## Bi₂Ir (space group P2₁/c, no. 14)
DFT-r2SCAN results
computed band-gap energy: 0.00 eV
measured: band gap 0 eV (monoclinic, a metal, no gap)

## Cs4Hg3ZnGa4Te12 (space group C2/c)
DFT-HSE06 results
computed band-gap energy: 1.74 eV

## HgAu₂ (space group Immm, no. 71)
r²SCAN+rVV10 results
computed band-gap energy: 0.00 eV

## BiLa₄O₄I (space group P4/mmm, no. 123)
DFT-HSE06 results
computed band-gap energy: 0.00 eV

## In₂MgTe₄ (space group R3̄m, no. 166)
HSE06+D3 results
computed band-gap energy: 1.10 eV

## Y₃NaSe₄ (space group Cmmm, no. 65)
DFT-HSE06 results
computed band-gap energy: 0.00 eV

## MoEr₂O₆ (space group P2/c, no. 13)
DFT-HSE06 results
remark: 4f levels left out
computed band-gap energy: 3.84 eV

## InBiS₃ (space group P2₁/m, no. 11)
r²SCAN+rVV10 results
computed band-gap energy: 1.57 eV
measured: InBiS3 (Pnma): band gap 1.3 eV (film, 500 nm, optical absorption)

## chalcopyrite ZnSnP2 (space group I-42d)
DD-r²SCANH with spin-orbit coupling results
computed band-gap energy: 1.70 eV
measured: band gap 1.67 eV (295 K, band-to-band photoluminescence)

## In₅La₃O₁₂ (space group Ia3̄d, no. 230)
DFT-HSE06 results
computed band-gap energy: 3.71 eV

## SnBe₂P₂Se (space group I4̄m2, no. 119)
DD-r²SCANH with spin-orbit coupling results
computed band-gap energy: 2.46 eV

## V₂Cs₅Se₆ (space group P1, no. 1)
DFT-HSE06 results
computed band-gap energy: 1.24 eV